First-principles data

PET-MAD-S 1.6 (machine-learned potential) gives Ga2ScIn3N6 (C2) (remark: without LO-TO splitting) a maximum zone-center phonon frequency (no LO-TO splitting) of 648 1/cm.
r2SCAN predicts that Sn2ZrSiO6 (No. 38) has an enthalpy of formation of -2.42 eV atom⁻¹.
PBE gives Sr2CaTi2O7 (No. 107) a cell parameter a of 3.921 Å, a unit-cell edge length c of 20.15 Å, a ρ of 4.535 g cm⁻³, a mean nearest-neighbour (NN) spacing of 2.096 Å, a shortest center-to-vertex distance in the Sr coordination polyhedron of 2.391 Å and a longest Sr bond length in the first coordination shell of 2.802 Å.
optB88-vdW predicts that SnC5 (No. 156) has a DOS near EF (about ±0.2 eV) of 0.189 states/eV per atom.
rev-vdW-DF2 gives Sc4Ga3BN8 (Pm) (at 6 GPa) a calculated energy gap of 2.07 eV.
LDA+SOC gives LaInSb (No. 109) a DOS near EF (about ±0.2 eV) of 0.462 states/eV per atom.
PBE predicts that hexagonal Laves phase HfAl2 (-1.6% equibiaxial strain in (0001)) has a cell volume per atom of 17.0 Å³/atom.
PBEsol predicts that ScInAlN3 (No. 156) has a G_Hill of 127.1 GPa, a Young's modulus (Voigt–Reuss–Hill average) of 318.1 GPa, a c11 of 404.9 GPa, a c12 of 134.2 GPa and a c13 of 99.70 GPa.
r2SCAN gives PdIrSi (No. 189) a DOS near EF (about ±0.2 eV) of 0.579 states/eV per atom.
r2SCAN gives Sn3Ge3P5N3 (P-6) an enthalpy of formation of 0.39 eV atom⁻¹.
PBEsol gives LaScAl2O6 (I-42m) a calculated energy gap of 3.06 eV.
vdW-DF-C09 gives a two-dimensional crystal of CuI2 (copper(II) iodide) a workfunction of 5.41 eV.
PBEsol gives Pt4Na7Sb (R3m) (on the lattice of Pt4Bi7Sb) a DOS near EF (about ±0.4 eV) of 0.317 states/eV per atom.
LDA gives Ni2STe (Cm) a DOS near EF (about ±0.4 eV) of 0.710 states/eV per atom.
PBEsol+D3 predicts that Ga3AlN4 (P3m1) (+0.8% uniaxial strain along [0001]) has a calculated min. direct gap of 2.303 eV. When Ga3AlN4 (alloy, P63mc) is measured, the band gap is 3.95 eV (film, 106 nm, 300 K, spectroscopic ellipsometry).
LDA gives a two-dimensional crystal of ordered InSe0.5S0.5 a wavenumber of the lowest-lying optical phonon at the Brillouin zone centre (negative if imaginary) of 39.08 1/cm.
SCAN predicts that RuCo2Ni (No. 123) has a magnetization M of 1.40 μB/atom.
PBE+U gives BaSrNi4O8 (Pmmn) an enthalpy of formation of -1.60 eV atom⁻¹.
PBE gives Cs2PtI6 (cesium platinum iodide) (No. 225) an enthalpy of formation of -0.97 eV atom⁻¹.
PBE gives ReTeMo2O12 (No. 107) an enthalpy of formation of -1.51 eV atom⁻¹.
HSE06@PBE predicts that CaC2-type barium peroxide (-1% equibiaxial strain in (110)) has a calculated energy gap of 3.94 eV.
PBEsol gives rock-salt zirconium nitride (uniaxially strained by +2% along [110]) a cell volume per atom of 11.8 Å³/atom. Experiment gives unstrained ZrN (Fm-3m) a volume of 11.99 Å³/atom (diffraction).
PBEsol predicts that ordered LiCl0.5Br0.5 (No. 156) (-1% equibiaxial strain in (0001)) has a cell volume per atom of 22.1 Å³/atom.
r2SCAN predicts that AgCu2Sn (R3m) (at 2 GPa) has a volumetric strain of -1.749 %.
PBEsol gives K2WO4 (C2/m) (+0.8% biaxial strain in the (001) plane) a hole effective mass (harmonic mean over directions) of 3.143 m_e, an E(ε) − E(0) of 0.442 meV atom⁻¹ and a mean in-plane stress σ∥ (positive = tensile) of 0.478 GPa.
r2SCAN predicts that α-nickel(II) sulfide (+2.4% equibiaxial strain in (11-20)) has a DOS near EF (about ±0.2 eV) of 0.577 states/eV per atom.
optB88-vdW gives rock-salt InN (Fm-3m) a cell volume per atom of 13.0 Å³/atom. Experiment gives InN (P63mc) a volume of 15.39 Å³/atom (diffraction).
LAK predicts that Ta3TiC4 (Pmmm) (+3% uniaxial strain along [010]) has a calculated energy gap of 0.00 eV.
r2SCAN+rVV10 predicts that ordered GaSe0.5S0.5 (No. 187) (-2.4% equibiaxial strain in (0001)) has a cell parameter a of 3.579 Å, a unit-cell edge length c of 16.04 Å, a ρ of 4.676 g cm⁻³, a mean nearest-neighbour (NN) spacing of 2.370 Å, a shortest center-to-vertex distance in the Ga coordination polyhedron of 2.329 Å and a longest Ga bond length in the first coordination shell of 2.436 Å.
PW91 gives TiV3O8 (Pmmm) a magnetization M of 0.25 μB/atom.
PBEsol predicts that ordered PbSe0.75Te0.25 (No. 12) (-0.75% equibiaxial strain in (100)) has an E(ε) − E(0) of 0.735 meV atom⁻¹ and a mean in-plane stress σ∥ (positive = tensile) of -0.518 GPa.
PBE gives AgBiO2 (No. 99) a cell volume per atom of 16.4 Å³/atom.